Simulation summary

GeSi2O6 (C2) by GGA-PBE → electron effective mass 0.53 electron masses
BiF3 (bismuth fluoride) (Pnma) by GGA-PBEsol → volume 13 Å³ per atom; vs expt.: BiF3 (Fm-3m): volume = 12.09 Å³/atom (295 K, diffraction)
InGaSb2 (indium gallium antimonide) (P3m1) by r2SCAN+rVV10 → formation energy -0.2 eV per atom
Mo2ReS5Se, sheet, +1% uniaxial strain along a shortest lattice vector by GGA-PBEsol (remark: doubtful) → work function 4.4 eV